First-principles data

vdW-DF-cx gives Mg$_2$Y$_3$Sn (space group P$\bar{3}$m1) a volume of 26.1 Å³ per atom.

PBEsol predicts that Hf$_2$GeSiO$_8$ (space group P$\bar{4}$m2) (+1.5% biaxial strain in the (001) plane) has a lattice constant a of 3.817 Å, a lattice constant c of 9.809 Å, a density of 6.804 g/cm³, a mean distance to the nearest neighbour of 1.886 Å, a shortest distance from Si to its first shell of neighbours of 1.730 Å and a longest distance from Si to its first shell of neighbours of 1.927 Å.

EAM (force field) gives Ta2W3Mo4 (space group P-3m1) a volume of 16.2 Å³ per atom.

In the lab, CaTiF6 (R-3m) shows a volume of 16.99 Å³/atom (diffraction). r2SCAN-L predicts that CaTiF$_6$ (space group Fm$\bar{3}$m) has a volume of 17.5 Å³ per atom.

r2SCAN predicts that Fe$_8$Cd (space group I4/mmm) has a density of 8.123 g/cm³, a mean distance to the nearest neighbour of 2.442 Å, a lattice constant a of 8.783 Å, a lattice constant c of 2.964 Å and a mean distance from the Cd site to its 8 nearest neighbours of 2.660 Å.

r2SCAN predicts that ordered Sn$_{0.5}$Si$_{0.5}$O$_2$ (space group P312) (-3% biaxial strain in the (0001) plane) has a hole mass (harmonic mean over directions) of 1.090 m_e, an energy relative to the unstrained cell of 10.12 meV/atom and a mean in-plane stress, positive in tension of -2.271 GPa.

Measurements on unstrained SnSe2 (P-3m1) find a band gap of 1.2 eV (300 K, optical absorption). LDA (VWN) predicts that CdI2-type SnSe$_2$ (+1.5% biaxial strain in the (10-10) plane) has a computed band gap of 0.53 eV.

PBEsol gives ordered Mg$_{0.5}$Cd$_{0.5}$Te (space group Amm2) a hole mass (harmonic mean over directions) of 0.348 m_e, a shear modulus (Hill average) of 9.13 GPa, a Young's modulus (Hill average) of 23.86 GPa, a Poisson's ratio (Hill average) of 0.307 and a longitudinal speed of sound in a polycrystal of 2.606 km/s.

MACE-MPA-0 (machine-learned potential) predicts that Mn6GaGe (space group P-6m2) has a volume of 12.2 Å³ per atom.

PET-OMAD-S (machine-learned potential) predicts that NbPt$_5$Pd$_2$ (space group I4/mmm) has a formation energy of -0.41 eV per atom.

HSE06 gives TiMnIrNi (space group P4$_2$/mmc) (on the lattice of TiMnIrRu) a computed band gap of 0.00 eV.

PBEsol gives BaHSeI (space group P6$_3$mc) a formation energy of -1.26 eV per atom.